Computed values

1. SnSi3Ge4 (P-43m, No. 215), +1% biaxial strain in the (001) plane: GFN1-xTB (tight binding) (remark: without LO-TO splitting) highest-frequency Γ mode without LO–TO splitting 328 cm^-1
2. wurtzite BN, +3% biaxial strain in the (0001) plane, other dimensions held: DFT (LDA) (remark: without LO-TO splitting) highest-frequency Γ mode without LO–TO splitting 1096 cm^-1; vs expt.: unstrained BN (hexagonal, P63/mmc): highest zone-centre phonon 1370 cm⁻¹ (Lorentz oscillator parameters from literature infrared data)
3. BaTi2Sb2S (P4/mmm, No. 123): PET-OMat-S (machine-learned potential) (remark: without LO-TO splitting) highest-frequency Γ mode without LO–TO splitting 407 cm^-1
4. Pt4Ni4Ge3Ti5 (Pm, No. 6): MACE-MPA-0 (machine-learned potential) (remark: without LO-TO splitting) highest-frequency Γ mode without LO–TO splitting 267 cm^-1
5. InAlN2 (Pmc21): PET-OMat-S (machine-learned potential) (remark: without LO-TO splitting) highest-frequency Γ mode without LO–TO splitting 694 cm^-1
6. wurtzite ZnS (P63mc, No. 186): DFT (PBEsol) (remark: without LO-TO splitting) highest-frequency Γ mode without LO–TO splitting 337 cm^-1; vs expt.: ZnS (F-43m): highest zone-centre phonon 277.5 cm⁻¹ (16 K, Raman scattering)
7. trigonal Te: PBE+D4 (remark: without LO-TO splitting) highest-frequency Γ mode without LO–TO splitting 127 cm^-1; vs expt.: highest zone-centre phonon 141.1 cm⁻¹ (hexagonal (trigonal) tellurium, Raman)
8. LiC6 (P6/mmm, No. 191): DFT (PBE) (remark: without LO-TO splitting) highest-frequency Γ mode without LO–TO splitting 1404 cm^-1; vs expt.: highest zone-centre phonon 1595 cm⁻¹ (Raman)